Simulation summary

We ran DFT (PBEsol) on a (1 1 0)-oriented B2 HfRu surface (11.4 Å thick film) and found that its surface energy per unit area is 2.6 J/m2. When rock-salt ZrN (space group Fm-3m) is calculated with DFT-LDA, the volume is 12 Å³ per atom. Experiment gives ZrN (Fm-3m) a volume of 11.99 Å³/atom (diffraction).